DFT results

When BiNiO3 (P-1) is measured, a = 5.385, b = 5.65, c = 7.708 Å (300 K, synchrotron X-ray powder diffraction, on the paper's own axes). Calculations on BiNiO3 (space group P-1) with PBE+U yield an a-axis lattice constant of 5.457 Å, a unit-cell parameter b of 5.726 Å and a lattice constant c of 7.855 Å. With r2SCAN meta-GGA, we obtain for trigonal LaYIn2O6 (space group P3m1, #156) (at 9 GPa) an a-axis lattice constant of 3.616 Å, a lattice constant c of 11.34 Å, a theoretical density of 7.157 g cm⁻³, a mean distance to the closest neighbouring atom of 2.236 Å, a shortest O–neighbor distance in the first coordination shell of 2.140 Å and a maximum first-shell O–neighbour separation r_max of 3.097 Å. Calculations on Sn2S3Te (space group P3m1) with PBE+D3(BJ) yield an a-axis lattice constant of 3.747 Å, a lattice constant c of 24.20 Å, a theoretical density of 5.206 g cm⁻³, a mean distance to the closest neighbouring atom of 2.660 Å, a shortest Sn–neighbor distance in the first coordination shell of 2.600 Å and a maximum first-shell Sn–neighbour separation r_max of 2.927 Å. When unstrained NbP (I41md) is measured, a = 3.331, c = 11.365 Å. When unstrained NbP (tetragonal, I41md) is measured, the density is 6.5 g/cm³ (298 K). Calculations on NbP (space group I41md) (-1% biaxial strain in the (001) plane) with DFT (PBEsol) yield an a-axis lattice constant of 3.286 Å, a lattice constant c of 11.40 Å, a theoretical density of 6.683 g cm⁻³, a mean distance to the closest neighbouring atom of 2.510 Å, a shortest P–neighbor distance in the first coordination shell of 2.510 Å and a maximum first-shell P–neighbour separation r_max of 2.513 Å. In the lab, unstrained CuRhO2 (CsCl2I type, R-3m) shows a = 3.075, c = 17.165 Å. With r2SCAN meta-GGA, we obtain for delafossite CuRhO2 (space group R-3m, #166) (+1.6% uniaxial strain along [1-100]) an a-axis lattice constant of 3.123 Å, a lattice constant c of 17.00 Å, a theoretical density of 6.958 g cm⁻³, a mean distance to the closest neighbouring atom of 1.887 Å, a shortest Cu–neighbor distance in the first coordination shell of 1.831 Å and a maximum first-shell Cu–neighbour separation r_max of 1.831 Å. When MnS (Fm-3m) is measured, a = 5.21 Å (NaCl type (B1), 299 K) and the density is 3990 kg/m³, or 3.99 g/cm³ (298 K). Calculations on alabandite (manganese sulfide) with DFT (PBE) (remark: not the ground state) yield an a-axis lattice constant of 5.102 Å, a theoretical density of 4.351 g cm⁻³, a mean distance to the closest neighbouring atom of 2.551 Å, a shortest Mn–neighbor distance in the first coordination shell of 2.551 Å and a maximum first-shell Mn–neighbour separation r_max of 2.551 Å. Calculations on orthorhombic Sm2PrMn2Sn2 (space group Cmcm, #63) with DFT (PBE) yield an a-axis lattice constant of 17.45 Å, a unit-cell parameter b of 7.010 Å and a lattice constant c of 5.875 Å. With DFT (PBEsol), we obtain for CuPt-ordered In0.5Ga0.5Sb an a-axis lattice constant of 4.465 Å, a lattice constant c of 21.94 Å, a theoretical density of 5.628 g cm⁻³, a mean distance to the closest neighbouring atom of 2.693 Å, a shortest Sb–neighbor distance in the first coordination shell of 2.646 Å and a maximum first-shell Sb–neighbour separation r_max of 2.818 Å. Calculations on BaSnO2S (space group P4/mmm) with DFT (PBE) yield an a-axis lattice constant of 4.281 Å, a lattice constant c of 5.062 Å, a theoretical density of 5.729 g cm⁻³, a mean distance to the closest neighbouring atom of 2.396 Å, a shortest O–neighbor distance in the first coordination shell of 2.141 Å and a maximum first-shell O–neighbour separation r_max of 2.141 Å. Calculations on trigonal HfZrSnS6 (space group P3m1, #156) with PBE+D3(BJ) yield an a-axis lattice constant of 3.633 Å, a lattice constant c of 17.25 Å, a theoretical density of 4.890 g cm⁻³, a mean distance to the closest neighbouring atom of 2.558 Å, a shortest Zr–neighbor distance in the first coordination shell of 2.554 Å and a maximum first-shell Zr–neighbour separation r_max of 2.555 Å. Calculations on hexagonal Gd2Au2GaP (space group P-6m2, #187) (at 8 GPa) with DFT (PBEsol) yield an a-axis lattice constant of 4.270 Å, a lattice constant c of 7.221 Å, a theoretical density of 11.79 g cm⁻³, a mean distance to the closest neighbouring atom of 2.657 Å, a shortest Ga–neighbor distance in the first coordination shell of 2.465 Å and a maximum first-shell Ga–neighbour separation r_max of 2.465 Å. In experiments on GeS (amorphous), the density is 3.31 g/cm³. Calculations on GeS (space group Cmcm) with rev-vdW-DF2 yield an a-axis lattice constant of 3.867 Å, a unit-cell parameter b of 10.80 Å, a lattice constant c of 3.866 Å, a theoretical density of 4.308 g cm⁻³, a mean distance to the closest neighbouring atom of 2.387 Å and a shortest distance between germanium and a neighbouring atom of 2.387 Å.